Simulation summary

PBE run on Cr3GeZr10 in Ama2, orthorhombic finished: highest spin moment of any atom = 1.780 Bohr magnetons
PBE run on NbSi4Zr3 in Pmmm, orthorhombic, using the NbTi3Si4 cell parameters finished: average distance from each atom to its closest neighbor = 2.602 Å, ⟨d⟩ from the Zr site to its 12 NNs = 2.787 Å
PBEsol run on rock salt INa finished: calculated lowest direct bandgap = 3.582 eV; vs observed: band gap = 6.0 eV
PBEsol run on Sb2Th in P4/nmm, tetragonal, -0.75% (110) biaxial strain finished: lowest optical phonon frequency at Γ (imaginary shown as negative) = 48.51 cm-1
r2SCAN+D3(BJ) run on I2Mg in P42/nmc, tetragonal finished: Hill shear modulus = 5.74 GPa, polycrystalline Young's modulus (Hill) = 14.88 GPa, elastic modulus C11 = 32.42 GPa, elastic modulus C12 = 1.74 GPa, elastic modulus C13 = 7.95 GPa
PBEsol run on AgAlS2 in P3m1, trigonal (remark: without LO-TO splitting) finished: highest optical phonon frequency at Γ = 445 cm-1
rVV10 run on Ge4SSe3 in Pm, monoclinic (remark: without LO-TO splitting) finished: highest optical phonon frequency at Γ = 270 cm-1
r2SCAN run on LiMoO8P2 in P3, trigonal finished: magnetic moment per atom = 0.1 μB/atom
GW (G0W0 from PBE) run on HfZrO4 in Pc finished: calculated electronic band gap = 5.6 eV
LDA+U run on HgOSeZn in P3m1, trigonal finished: mean density of states in a window of roughly ±0.2 eV centred on EF = 0.320 states/eV per atom, ⟨vF⟩ = 2.774 10⁵ m/s
TPSS run on CdS4Zn3 in P3m1, trigonal finished: mh* (harmonic average over directions) = 0.521 m₀
PBEsol run on BiNaS2 in R-3m, rhombohedral, at 4.5 GPa finished: Hill shear modulus = 33.25 GPa, polycrystalline Young's modulus (Hill) = 85.08 GPa, elastic modulus C11 = 119.9 GPa, elastic modulus C12 = 40.78 GPa, elastic modulus C13 = 46.64 GPa
PBEsol run on Ta6NbC7 in R-3m, at 12 GPa finished: calculated electronic band gap = 0.0 eV
rVV10 run on trigonal Ge2Sb2Te5, -2.4% (0001) biaxial strain, out-of-plane dimension fixed (remark: without LO-TO splitting) finished: highest optical phonon frequency at Γ = 167 cm-1; vs observed: unstrained Ge2Sb2Te5 (alloy, P-3m1): highest zone-centre phonon = 173.4 cm⁻¹ (Raman scattering at 633 nm)
PBE run on O4TaW in Cmmm, orthorhombic finished: V/N = 12 Å3/atom
PBE0@PBE run on N2OSi2 in Cmc21, orthorhombic, +2% (100) biaxial strain finished: calculated electronic band gap = 7.0 eV
PET-OMAD-S+D3(BJ) (machine-learned potential) run on MoSe4W in P-6m2, hexagonal, +2.25% (0001) biaxial strain finished: lowest optical phonon frequency at Γ (imaginary shown as negative) = 31.31 cm-1
PBEsol run on BaO3Si in Amm2, orthorhombic finished: lowest optical phonon frequency at Γ (imaginary shown as negative) = 124.4 cm-1, relative permittivity εr (electronic contribution, averaged over directions) = 3.819, mean long-wavelength refractive index = 1.954; vs observed: BaO3Si (P212121): refractive index = 1.67
HSE06@PBE run on C2GeSn in Cm, monoclinic, +1% (001) biaxial strain, out-of-plane dimension fixed finished: calculated electronic band gap = 2.6 eV
PBEsol run on BiFe2O6Ti in R3, rhombohedral, +3% (0001) biaxial strain, out-of-plane dimension fixed (remark: doubtful) finished: strain-induced change in total energy = 22.75 meV/atom
PBEsol run on Au3Ba2LaO6 in P4/mmm, tetragonal finished: ρ = 8.660 g/cm^3, average distance from each atom to its closest neighbor = 2.239 Å, unit-cell edge length a = 4.130 Å, c-axis lattice parameter = 12.37 Å, d_avg (Au site to first-shell neighbours) = 2.052 Å
PBEsol run on O8Si3Zr in P2/m, monoclinic finished: E_form = -2.8 eV atom⁻¹
r2SCAN run on Cd4S2SeTe in Pm, monoclinic finished: E_form = -0.7 eV atom⁻¹
HSE06@PBE run on SSeW in P3m1, trigonal finished: calculated electronic band gap = 1.1 eV; vs observed: SSeW (P3m1): optical gap = 1.84 eV (film, 1 layer, photoluminescence band centre)